{"compound": "GaAs", "space_group": "P63mc", "system": "on the lattice of InAs", "lab value": "unstrained GaAs (F-43m): bulk modulus = 75.5 GPa", "method": "PBEsol+D3(BJ)", "bulk modulus B_0 [GPa]": 25}
{"compound": "L12 Ni3Pd", "space_group": "Pm-3m", "method": "EAM (force field)", "bulk modulus B_0 [GPa]": 157}
{"compound": "germanium selenide (GeSe)", "space_group": "Fm-3m", "system": "cell parameters taken from SnSe", "lab value": "unstrained GeSe (Pnma): bulk modulus = 37.9 GPa", "method": "r2SCAN meta-GGA", "bulk modulus B_0 [GPa]": 24}
{"compound": "BaSe", "space_group": "Fm-3m", "system": "on the lattice of BaTe", "lab value": "unstrained BaSe (NaCl type, Fm-3m): bulk modulus = 36 GPa (mean cation polyhedral modulus, equals crystal's by symmetry)", "method": "DFT (PBE)", "bulk modulus B_0 [GPa]": 15}
{"compound": "Sc2InN3", "space_group": "I4/mmm", "method": "PW91", "bulk modulus B_0 [GPa]": 184}
{"compound": "LaLiGeP2", "space_group": "Pmmm", "method": "PET-OMat-S (machine-learned potential)", "bulk modulus B_0 [GPa]": 62}
{"compound": "ZrTaNb4N6", "space_group": "P3m1", "method": "PET-MAD-S 1.6 (machine-learned potential)", "bulk modulus B_0 [GPa]": 244}
{"compound": "ordered Mg0.75Zn0.25Se", "space_group": "C2/m", "method": "DFT (PBEsol)", "bulk modulus B_0 [GPa]": 69}